Calculated properties

With r2SCANh, we obtain for wolframite-type NiMoO<sub>4</sub> (remark: not the ground state) a calculated max. energy gap near E<sub>F</sub> of 2.612 eV, a calculated electronic gap between occupied and empty levels of 2.612 eV and a largest local magnetic moment (spin contribution) of 1.717 μB. In experiments on it, the band gap is 1.7 eV (polycrystal, 295 K, optical reflectance edge). In experiments on NiMoO4 (C2/m), the ordered moment is 1.45 μB (for Ni, 1.5 K, neutron powder diffraction). With r2SCAN, we obtain for LuYO<sub>4</sub> (010) [Cm] (slab thickness = 9.1 Å) a calculated energy band gap of 3.08 eV. With PET-OMat-S (machine-learned potential), we obtain for a neutral Pd vacancy in RhPt<sub>3</sub>Pd<sub>3</sub> [R-3] (28-atom cell, μ<sub>i</sub> = μ<sub>i</sub>(pure element)) an energy of formation of 1.09 eV. With MACE-MPA-0 (machine-learned potential), we obtain for PbS [P6<sub>3</sub>/mmc] a G<sub>VRH</sub> of 21.56 GPa, a Young's modulus (Voigt–Reuss–Hill average) of 56.22 GPa, a single-crystal elastic constant C11 of 64.39 GPa, a single-crystal elastic constant C12 of 33.11 GPa, a single-crystal elastic constant C13 of 36.22 GPa and a single-crystal elastic constant C33 of 98.65 GPa. In experiments on PbS (Fm-3m), the shear modulus is 34.3 GPa (isotropic-solid value). In experiments on PbS (rock salt, Fm-3m), the Young's modulus is 70.2 GPa (ultrasonic sound velocity). Calculations on Cd substituting for Ti (15-fold site) in Ti5Si3 [P63/mcm] (1 in 20) with r2SCAN yield an energy of substitution of 2.00 eV. Calculations on substitutional In on the Hf site in ordered Sr<sub>0.5</sub>Ca<sub>0.5</sub>HfO<sub>3</sub> [Imm2] (substitution level 1/6) with CAM-B3LYP (remark: doubtful: the run may have ended in a false, metastable or unconverged electronic or spin state) yield a calculated max. energy gap near E<sub>F</sub> of 6.004 eV, a calculated electronic gap between occupied and empty levels of 0.000 eV and a largest local magnetic moment (spin contribution) of 0.283 μB. Calculations on MgZrO<sub>3</sub> (0001) [R-3] (slab thickness = 9.4 Å) with HSE06 yield an ionization potential (IP) of 6.66 eV. With HSE06, we obtain for a slab model of the (100) surface of AgBS<sub>2</sub> (~13 Å thick, indexed on the ordered crystal's axes, outermost S replaced by Se) an electron affinity χ of 3.95 eV. With PBEsol, we obtain for substitutional Sc on the Sb site in permingeatite (Cu<sub>3</sub>SbSe<sub>4</sub>) (substitution level 1/4) an energy of substitution of -2.88 eV. With PBEsol, we obtain for α-cristobalite SiO<sub>2</sub> (001) [P4<sub>1</sub>2<sub>1</sub>2] (slab thickness = 7.0 Å) an electron affinity χ of 4.51 eV. Experiment gives SiO2 (amorphous) an electron affinity of 0.9 eV (298 K). Calculations on a slab model of the (11-20) surface of GdB<sub>2</sub> (film thickness ~8 Å) with HISS yield a net magnetization of 2.41 μB per atom. Calculations on W<sub>3</sub>S<sub>2</sub> [I4/mmm] with HSE06 yield a calculated energy band gap of 0.00 eV. With BEEF-vdW, we obtain for a neutral Ir vacancy in CuIrCl<sub>6</sub> [C2/m] (32-atom supercell) an average DOS within approximately ±0.4 eV of the Fermi level of 0.791 states/eV per atom, a spin polarization near the Fermi level of -33.49 %, a net magnetic moment of the simulation cell (spin only) of 6.44 μB and a largest local magnetic moment (spin contribution) of 0.627 μB. Calculations on SrYPt2P2 [P-3m1] with r2SCAN+SOC yield an average DOS within approximately ±0.2 eV of the Fermi level of 0.213 states/eV per atom. Calculations on MgLaPt (100) [P4/nmm] (slab thickness = 6.3 Å) with TM yield an average DOS within approximately ±0.2 eV of the Fermi level of 0.998 states/eV per atom. With r2SCAN+D3(BJ), we obtain for substitutional Ge on the Ga site (site 2 of 8) in ordered GaP<sub>0.625</sub>As<sub>0.375</sub> [P3m1] (substitution level 1/24) an energy of substitution of 1.80 eV. With RS-DDH, we obtain for CsKTeCl4I2 [I-4m2] a median optical excitation energy of 7.228 eV. Calculations on Pd<sub>7</sub>GaAs<sub>2</sub> [I4/mmm] with MACE-MPA-0 (machine-learned potential) yield an average volume per atom of 16.3 Å³ per atom. Calculations on WRu<sub>2</sub>Si [P4/mmm] with PBEsol yield a bulk elastic modulus of 312 GPa. Calculations on a neutral S vacancy in ordered Cd<sub>0.5</sub>Hg<sub>0.5</sub>S<sub>0.5</sub>Te<sub>0.5</sub> [I2<sub>1</sub>2<sub>1</sub>2<sub>1</sub>] (32-atom cell, μ<sub>i</sub> = μ<sub>i</sub>(pure element)) with r2SCAN yield an energy of formation of 1.70 eV. Calculations on Ba2EuCu6Al3 [C2/m] with HSE06 yield a net magnetization of 0.64 μB per atom. Calculations on Cs<sub>2</sub>CaCl<sub>2</sub>I<sub>2</sub> [I4/mmm] with HSE06 yield a calculated max. energy gap near E<sub>F</sub> of 5.372 eV and a calculated electronic gap between occupied and empty levels of 5.372 eV. With PBEsol, we obtain for HC<sub>2</sub>N<sub>3</sub> (110) [Cmc2<sub>1</sub>] (slab thickness = 3.9 Å) a calculated energy band gap of 2.55 eV. Calculations on substitutional Ga on the Cd site (site 2 of 2) in Cd<sub>2</sub>HgS<sub>3</sub> [P6<sub>3</sub>mc] (substitution level 1/12) with LDA yield a calculated electronic gap between occupied and empty levels of 0.000 eV. Calculations on a neutral S-on-Sn antisite defect in Nb<sub>3</sub>SnS<sub>6</sub> [P6<sub>3</sub>22] (40-atom cell, μ<sub>i</sub> = μ<sub>i</sub>(pure element)) with HSE06 (remark: doubtful: it includes the strain energy of another functional's geometry) yield an energy of formation of 2.63 eV. Calculations on substitutional Y on the Ca site in Ca<sub>2</sub>Pd<sub>9</sub>Sb<sub>4</sub> [P-3m1] (16.7% Y-doped) with PBEsol yield an average DOS within approximately ±0.4 eV of the Fermi level of 0.479 states/eV per atom. Calculations on CrAl<sub>7</sub> [Fm-3m] with mBEEF yield an average DOS within approximately ±0.4 eV of the Fermi level of 0.378 states/eV per atom, a spin polarization near the Fermi level of 3.61 % and a largest local magnetic moment (spin contribution) of 3.507 μB. With r2SCAN, we obtain for Cs<sub>2</sub>HgBr (001) [Cmcm] (slab thickness = 7.7 Å) a surface energy of 0.18 J m-2. With HSE06, we obtain for substitutional In on the Au site in A15 Ta<sub>3</sub>Au (substitution level 1/8) an energy of substitution of 0.27 eV. With rVV10, we obtain for a neutral S vacancy (site 1 of 6) in HfSnPtS<sub>6</sub> [P3m1] (36-atom cell, μ<sub>i</sub> = μ<sub>i</sub>(pure element)) an energy of formation of 2.17 eV. With PBEsol, we obtain for a neutral Co-on-Si antisite defect in UCo<sub>2</sub>Si<sub>2</sub> [Fmmm] (30-atom supercell) an average DOS within approximately ±0.4 eV of the Fermi level of 1.561 states/eV per atom, a spin polarization near the Fermi level of 1.06 %, a net magnetic moment of the simulation cell (spin only) of 0.590 μB and a largest local magnetic moment (spin contribution) of 1.321 μB. Calculations on substitutional F on the O site (site 2 of 2) in Cs<sub>4</sub>O<sub>5</sub>At [I4] (substitution level 1/15) with r2SCAN yield an energy of substitution of -3.51 eV.